DFT results

1. Fe3HgC (Pm-3m): DFT (PBE) lattice constant a 3.928 Å, density 10.42 g/cm³, mean distance to the nearest neighbour 2.127 Å
2. Sm3Co2B6 (P63/m): DFT (PBE) lattice constant a 8.459 Å, lattice constant c 5.135 Å
3. HfTi2NiSi4 (Pm), +1.5% biaxial strain in the (100) plane: r2SCAN meta-GGA lattice constant a 4.862 Å, lattice constant b 3.749 Å, lattice constant c 6.889 Å, density 5.979 g/cm³, mean distance to the nearest neighbour 2.420 Å, shortest distance from Ti to its first shell of neighbours 2.578 Å
4. TiB (Pnma): DFT (PBEsol) lattice constant a 6.061 Å, lattice constant b 3.034 Å, lattice constant c 4.526 Å, density 4.684 g/cm³, mean distance to the nearest neighbour 2.070 Å, shortest distance from B to its first shell of neighbours 1.805 Å; vs experimental value: a = 6.14, b = 3.06, c = 4.57 Å (polycrystal, Debye-Scherrer X-ray powder diffraction, on the paper's own axes), density = 4.57 g/cm³
5. vacancy-ordered double perovskite Rb2SnBr6 (Fm-3m), at 2 GPa: DFT (PBEsol) lattice constant a 10.26 Å, density 4.732 g/cm³, mean distance to the nearest neighbour 2.824 Å, shortest distance from Sn to its first shell of neighbours 2.594 Å, longest distance from Sn to its first shell of neighbours 2.594 Å, change in volume -9.958 %; vs experimental value: Rb2SnBr6 (Fm-3m) at ambient pressure: a = 10.577 Å (single crystal, 101 K, single-crystal X-ray diffraction)
6. orthorhombic tridymite (SiO2) (C2221), +1.5% uniaxial strain along [010]: DFT (PBEsol) lattice constant a 5.008 Å, lattice constant b 9.003 Å, lattice constant c 8.287 Å, density 2.136 g/cm³, mean distance to the nearest neighbour 1.615 Å, shortest distance from Si to its first shell of neighbours 1.610 Å; vs experimental value: SiO2 (C2221): a = 5.034, b = 8.755, c = 8.212 Å (diffraction, on the paper's own axes); unstrained SiO2 (α-tridymite, C2221): density = 2.26 g/cm³ (natural mineral)
7. ScNbSe4 (P-6m2), +1.2% biaxial strain in the (0001) plane: PBE+D3(BJ) lattice constant a 3.497 Å, lattice constant c 12.71 Å, density 5.597 g/cm³, mean distance to the nearest neighbour 2.651 Å, shortest distance from Sc to its first shell of neighbours 2.689 Å, longest distance from Sc to its first shell of neighbours 2.689 Å
8. ordered YIn0.5Ga0.5O3 (P-6m2): DFT (PBEsol) lattice constant a 3.585 Å, lattice constant c 11.80 Å, density 5.794 g/cm³, mean distance to the nearest neighbour 2.057 Å, shortest distance from Y to its first shell of neighbours 2.273 Å, longest distance from Y to its first shell of neighbours 2.293 Å
9. ordered CdTe0.5Se0.5 (P-4m2), -2.4% biaxial strain in the (110) plane: r2SCAN meta-GGA lattice constant a 4.516 Å, lattice constant c 6.173 Å, density 5.700 g/cm³, mean distance to the nearest neighbour 2.704 Å, shortest distance from Se to its first shell of neighbours 2.672 Å, longest distance from Se to its first shell of neighbours 2.672 Å
10. AlBN2 (P-6m2), at 1 GPa: PBE+D3(BJ) lattice constant a 2.865 Å, density 2.323 g/cm³, mean distance to the nearest neighbour 1.654 Å, shortest distance from Al to its first shell of neighbours 1.654 Å, longest distance from Al to its first shell of neighbours 1.654 Å, change in volume -3.672 %
11. hcp La (P63/mmc): DFT (PBEsol) lattice constant a 3.655 Å, lattice constant c 5.993 Å, density 6.654 g/cm³, mean distance to the nearest neighbour 3.655 Å, shortest distance from La to another atom 3.655 Å; vs experimental value: La (α hcp, P63/mmc): density = 6.174 g/cm³ (293 K, X-ray)
12. AlB5N5P (P3m1): r2SCAN+D3(BJ) lattice constant a 2.594 Å, lattice constant c 18.88 Å, density 2.749 g/cm³, mean distance to the nearest neighbour 1.616 Å
13. Bi4NO4Br (C2/m): DFT (PBEsol) lattice constant a 11.84 Å, lattice constant b 3.596 Å, lattice constant c 8.529 Å, density 9.229 g/cm³, mean distance to the nearest neighbour 2.310 Å, β of the conventional cell 99.92 °
14. Fe2Co3Ni3 (P-4m2): DFT (PBEsol) lattice constant a 3.516 Å, lattice constant c 6.899 Å, density 9.046 g/cm³, mean distance to the nearest neighbour 2.456 Å
15. NaCuSe (P4/nmm), +2.4% biaxial strain in the (110) plane: DFT (PBE) lattice constant a 4.111 Å, lattice constant c 7.063 Å, density 4.611 g/cm³, mean distance to the nearest neighbour 2.701 Å, shortest distance from Se to its first shell of neighbours 2.573 Å, longest distance from Se to its first shell of neighbours 2.573 Å; vs experimental value: unstrained NaCuSe (P4/nmm): a = 4.1, c = 6.82 Å (diffraction)
16. ordered PtGe0.25Si0.75 (Pm), +0.5% uniaxial strain along [010]: DFT (PBE) lattice constant a 5.702 Å, lattice constant b 3.667 Å, lattice constant c 6.037 Å, density 12.33 g/cm³, mean distance to the nearest neighbour 2.446 Å, shortest distance from Pt to its first shell of neighbours 2.417 Å